{"formula": "Ba2HfCrO6", "sg": "P4/mmm, no. 123", "xc": "PBE", "atomic volume [Å^3/atom]": 13.7}
{"formula": "Ti3NbN4", "sg": "P4/mmm", "xc": "SevenNet-l3i5 (machine-learned potential)", "remark": "without LO-TO splitting", "top zone-centre optical mode [cm⁻¹]": 556}
{"formula": "ordered Hf0.25Zr0.75O2", "sg": "Pmmm, no. 47", "xc": "PBE", "computed band gap Eg [eV]": 3.34}
{"formula": "ordered Si0.5Sn0.5", "sg": "R-3m, no. 166", "xc": "PET-MAD-S 1.6 (machine-learned potential)", "Voigt–Reuss–Hill shear modulus [GPa]": 31.84, "isotropic Young's modulus in the Voigt–Reuss–Hill (VRH) scheme [GPa]": 80.47, "single-crystal elastic constant C11 [GPa]": 106.3, "single-crystal elastic constant C12 [GPa]": 39.58, "single-crystal elastic constant C13 [GPa]": 27.61, "single-crystal elastic constant C33 [GPa]": 109.2}
{"formula": "ScGa2Al3N6", "sg": "C2/m", "xc": "SevenNet-0 (machine-learned potential)", "bulk modulus K [GPa]": 227}
{"formula": "wurtzite AlP", "sg": "P63mc", "case": "+2% uniaxial strain along [1-100]", "xc": "GFN1-xTB (tight binding)", "atomic volume [Å^3/atom]": 21.7}
{"formula": "Mn2NiAuPb2", "sg": "R3m", "xc": "PET-OMat-S (machine-learned potential)", "atomic volume [Å^3/atom]": 20.7}
{"formula": "NaNbO3", "sg": "Pm-3m", "xc": "r2SCAN", "Voigt–Reuss–Hill shear modulus [GPa]": 112.2, "isotropic Young's modulus in the Voigt–Reuss–Hill (VRH) scheme [GPa]": 283.4, "energy difference ΔE with respect to the R-3 phase [meV atom⁻¹]": 31.53, "VRH Poisson's ratio": 0.263, "aggregate compressional wave velocity VP [km/s]": 8.883}
{"formula": "CdZnGeO4", "sg": "Imma", "case": "+1.5% biaxial strain in the (010) plane, other dimensions held", "xc": "MACE-MPA-0 (machine-learned potential)", "E(ε) − E(0) [meV atom⁻¹]": 5.295, "average in-plane stress (tensile positive) [GPa]": 4.530}
{"formula": "niccolite (nickel arsenide)", "case": "at the lattice parameters of MnAs", "xc": "PBEsol", "electronic density of states near the Fermi level (within about 0.2 eV) [states/eV per atom]": 0.556, "mean magnitude of the group velocity on the Fermi surface [10⁵ m/s]": 5.710, "maximum spin magnetic moment on a single atom [Bohr magnetons]": 0.000}
{"formula": "magnesium oxide", "xc": "revPBE+D3(BJ)", "atomic volume [Å^3/atom]": 9.2, "lab value": "volume = 9.33 Å³/atom (diffraction)"}
{"formula": "Ga3As2Sb", "sg": "F222, no. 22", "case": "I-4m2 ordering", "xc": "PBEsol", "lattice parameter a [angstrom]": 5.816, "unit-cell edge length b [angstrom]": 5.817, "unit-cell parameter c [angstrom]": 17.44, "density ρ [g/cm³]": 5.413, "average distance from each atom to its closest neighbor [angstrom]": 2.499}
{"formula": "PbMoO3Se", "sg": "Amm2, no. 38", "xc": "MACE-MPA-0 (machine-learned potential)", "atomic volume [Å^3/atom]": 21.0}
{"formula": "GeSi3C6", "sg": "Cm", "case": "+2.4% biaxial strain in the (010) plane", "xc": "r2SCAN", "remark": "doubtful", "E(ε) − E(0) [meV atom⁻¹]": 9.934}
{"formula": "boron nitride", "case": "2D sheet, +0.8% in-plane biaxial strain", "xc": "PBE", "remark": "without LO-TO splitting", "top zone-centre optical mode [cm⁻¹]": 1298}
{"formula": "ordered InP0.4Sb0.6", "sg": "R3m, no. 160", "case": "(11-20) plane strained biaxially by -0.75%", "xc": "PBEsol", "out-of-plane strain normal to (11-20) [%]": 0.588}